Crystal & Space group & Case & Functional & Remark & Result & experimental value \\
\hline
Ca2Rh3P & R-3m, #166 & palladium at the rhodium position, substituted fraction x = 1/12 & r2SCAN+rVV10 & - & density of states within about 0.4 eV of the Fermi energy 0.437 states/eV per atom & - \\
SrAs & P-6m2, #187 & (11-20) surface plane, d_slab = 14.4 Å & DFT (r2SCAN) & - & average distance from each atom to its closest neighbor 2.805 Å; film thickness t from the outermost nuclear positions 11.97 Å; shortest nearest-neighbor distance 2.499 Å & - \\
CdZn2SeTe2 & I-4m2, #119 & neutral vacant selenium site, 30-atom simulation cell, with respect to the elemental phases & hybrid DFT (HSE06) & doubtful: it includes the strain energy of another functional's geometry & defect formation energy 3.41 eV & - \\
Fe2PtAl3 & P4/mmm & (110) surface, 8.2 Å film & PBEsol+DMFT & - & calculated electronic band gap 0.00 eV & - \\
Pd2BiTe3 & P-3m1, #164 & arsenic at the bismuth position, substituted fraction x = 1/6 & hybrid DFT (HSE06) & - & substitution energy 0.52 eV & - \\
SrAu2ZnSn & I-4m2, #119 & (100) surface plane, d_slab = 6.6 Å & DFT-LDA & - & work function 3.74 eV & - \\
Ba2AuP & Fm-3m, #225 & (110) surface plane, d_slab = 11.0 Å & HSE03 & - & calculated minimum vertical band gap 1.097 eV & - \\
Ti3S5Te & P3m1, #156 & phosphorus at the tellurium position, substituted fraction x = 1/4 & DFT (r2SCAN) & - & density of states within about 0.4 eV of the Fermi energy 0.267 states/eV per atom & - \\
Ca2LaIn9 & P4/mmm, #123 & strontium at the calcium position, substituted fraction x = 1/4 & r2SCAN+SOC & - & density of states within about 0.4 eV of the Fermi energy 0.480 states/eV per atom & - \\
InAl3P2As2 & R3m, #160 & (11-20) surface plane, d_slab = 10.0 Å & vdW-DF3-opt1 & - & CBM depth below vacuum 4.55 eV & - \\
TaPt2Si3 & - & slab model of the (010) surface, thickness: approx. 9 Å, indexing: ordered cell, substitution: Ti for outermost Ta & mBEEF & - & density of states within about 0.2 eV of the Fermi energy 0.433 states/eV per atom & - \\
CaAg2ZnF8 & C2/m, #12 & - & DFT-LDA & doubtful: it includes the strain energy of another functional's geometry & formation energy -2.18 eV per atom & - \\
cubic Laves phase LaAl2 & Fd-3m & neutral La vacancy, 24-atom cell & DFT (r2SCAN) & - & density of states within about 0.4 eV of the Fermi energy 0.514 states/eV per atom & - \\
GeS2-II & - & - & r2SCAN-L & - & mean atomic volume 24.0 A^3/atom & volume = 22.88 Å³/atom (diffraction) \\
PbMn2Cl6 & P-31m, #162 & (11-20) surface plane, d_slab = 6.4 Å & DFT (r2SCAN) & - & net magnetization 1.11 Bohr magnetons per atom & - \\
HfSe3 & P21/m, #11 & gold at the hafnium position, substituted fraction x = 1/8 & hybrid DFT (HSE06) & - & density of states within about 0.4 eV of the Fermi energy 0.172 states/eV per atom & - \\
TiMoAl2 & Imm2, #44 & - & DFT (r2SCAN) & - & formation energy -0.30 eV per atom & - \\
ZnN2H4Te & P21, #4 & neutral vacant hydrogen site (site 1 of 4), periodic cell with 32 atoms & hybrid DFT (HSE06) & - & average outward displacement of the defect's nearest neighbors 0.166 Å; maximum host-atom displacement 0.522 Å & - \\
Cs3RbNa2As2 & P3m1, #156 & (11-20) surface plane, d_slab = 13.5 Å & WC & - & IP 1.65 eV & - \\
Sr2Ag2TeSBr2 & Imma, #74 & - & hybrid DFT (HSE06) & doubtful: the cell and its end members may not have kept one structure & SrAgTeBr–SrAgSBr mixing energy (P4/nmm endmembers as reference) 11.46 meV atom⁻¹ & - \\
Ti2Pd3Ag & P4/mmm, #123 & - & DFT (PBEsol) & - & formation energy -0.44 eV per atom & - \\
Y2IrNi & Amm2 & (010) surface, 3.9 Å film & hybrid DFT (HSE06) & doubtful: it includes the strain energy of another functional's geometry & surface energy σ 1.30 J m⁻² & - \\
Mg3LuSc2N3O3 & C2/m & - & DFT (PBEsol) & doubtful & static dielectric constant 36.9 & - \\
TiMo3S7Se & Pm, #6 & - & HSE06+D3(BJ) & - & density of states within about 0.4 eV of the Fermi energy 0.179 states/eV per atom & - \\